Simulation summary

Task: estimate the DFT-r2SCAN result for skutterudite Os₄LaAs₁₂ (under uniaxial strain of -1.6% in the [111] direction).
Answer: a-axis length 8.557 angstrom, mass density 9.536 g/cc, average nearest-neighbour interatomic distance 2.498 angstrom, minimum first-shell distance around Os 2.449 angstrom, longest Os bond length in the first coordination shell 2.461 angstrom and average lateral strain 0.425 %
Experiment gives unstrained Os4LaAs12 (Im-3) a = 8.544 Å.

Q: What does WC give for SnSc₂MgN₄ [Pmm2, No. 25]?
A: The cell volume per atom is 13.4 Å3/atom.

Task: estimate the DFT-HSE06 result for Sn3P4 [P-43m].
Answer: calculated minimum direct energy gap 1.573 eV and median ħω of optical transitions 4.459 eV

Task: estimate the DFT-PBEsol result for RuTi₂C [P6₃/mmc, No. 194].
Answer: enthalpy of formation -0.62 eV/atom

Q: What does MACE-MPA-0 (machine-learned potential) give for PbGe₃S₂Te₂ [R3̄m, No. 166] (remark: without LO-TO splitting)?
A: The ω_max(Γ) is 207 cm⁻¹.

Task: estimate the DFT-r2SCAN result for anti-K2NiF4-type Ca₄As₂O.
Answer: Voigt–Reuss–Hill shear modulus 45.69 GPa, Young's modulus (Voigt–Reuss–Hill average) 110.2 GPa, Poisson's ratio (Voigt–Reuss–Hill average) 0.206, isotropic aggregate V_P 6.022 km s⁻¹ and polycrystalline shear wave velocity 3.665 km s⁻¹

Task: estimate the DFT-r2SCAN result for C15 Co₂Nb.
Answer: B_0 255 GPa

Task: estimate the PBE+U result for V2RhSbO6 [P1].
Answer: a-axis length 5.342 angstrom, b-axis lattice constant 5.640 angstrom and c lattice constant 7.852 angstrom

Task: estimate the TASK result for CoFCl [P2₁/m, No. 11] (up-up-down-down antiferromagnetic order).
Answer: maximum site-projected spin moment 2.685 μB

Task: estimate the HSE06+D3(BJ) result for Mo₃WSSe₇ [Pm, No. 6].
Answer: calculated minimum direct energy gap 1.751 eV

Q: What does DFT-HSE06 give for BiSc₄Se₃ [Pmmm, No. 47]?
A: The cell volume per atom is 21.8 Å3/atom.

Task: estimate the DFT-PBEsol result for Fe₈Zr₂SiGe₃ [Amm2, No. 38] (AFM, alternating (100) planes).
Answer: cell volume per atom 12.8 Å3/atom

Task: estimate the DFT-r2SCAN result for Ti₃Se₅ [C2/c, No. 15].
Answer: minimum first-shell distance around Se 2.489 angstrom and longest Se bond length in the first coordination shell 2.675 angstrom

Task: estimate the DFT-HSE06 result for CrCoSb [Pnma, No. 62] (remark: doubtful: it relaxed to a cell whose proportions differ from the given one's by over 8%).
Answer: D(E) averaged from about 0.4 eV below to about 0.4 eV above E_F 0.316 states/eV per atom, spin polarization around the Fermi energy 3.79 % and maximum site-projected spin moment 3.979 μB

Task: estimate the DFT-HSE06 result for AgInSeTe [R3m] (+1.2% biaxial strain in the (0001) plane).
Answer: D(E) averaged from about 0.2 eV below to about 0.2 eV above E_F 0.170 states/eV per atom

Task: estimate the DFT-PBEsol result for AgCuY₂Se₄ [C2/m, No. 12] (C2/m ordered phase, 100% dissimilar pairs).
Answer: m_e* 0.39 m_e